Formula & Space group & System & Method & Remark & Average volume per atom [A^3/atom] & observed \\
\hline
Hf$_{3}$Co$_{2}$Si$_{4}$ & C2/m & - & PET-OMat-S (machine-learned potential) & - & 15.1 & - \\
AlIn3Ge4O14 & R-3m & - & HSE06 & - & 10.1 & - \\
C$_{4}$H$_{6}$N$_{2}$S$_{2}$Sn & Pmmn & under 3 GPa pressure & rVV10 & - & 11.9 & C4H6N2S2Sn (Pmmn) at ambient pressure: volume 13.92 Å³/atom (174 K, diffraction) \\
SnY$_{4}$Te$_{4}$ & C2/m & biaxially strained by +0.75% in the (100) plane & MACE-MPA-0 (machine-learned potential) & - & 33.5 & - \\
Pd$_{3}$Cr & I4/mmm & biaxially strained by -1.6% in the (001) plane & PBEsol & - & 13.9 & - \\
SnPb$_{3}$Se$_{2}$Te$_{2}$ & P4/mmm & -0.75% [110] uniaxial strain & BLYP & - & 35.0 & - \\
MoTiSi$_{6}$C$_{8}$ & R3m & under 5 GPa pressure & r2SCAN & - & 10.7 & - \\
CoMn & P3m1 & +1.2% biaxial strain in the (10-10) plane & PBEsol & - & 10.3 & - \\
Hf2ZnC & Cmcm & - & r2SCAN & - & 15.6 & - \\
Mo$_{3}$TiHf$_{2}$C$_{2}$ & P3m1 & - & PBEsol & - & 14.6 & - \\
CuAg$_{2}$PO$_{4}$ & P1 & +0.8% [001] uniaxial strain & BEEF-vdW & - & 13.9 & - \\
Tl2TeO4 & I4/mmm & - & SevenNet-0 (machine-learned potential) & doubtful: it relaxed to a cell whose proportions differ from the given one's by over 8% & 18.0 & - \\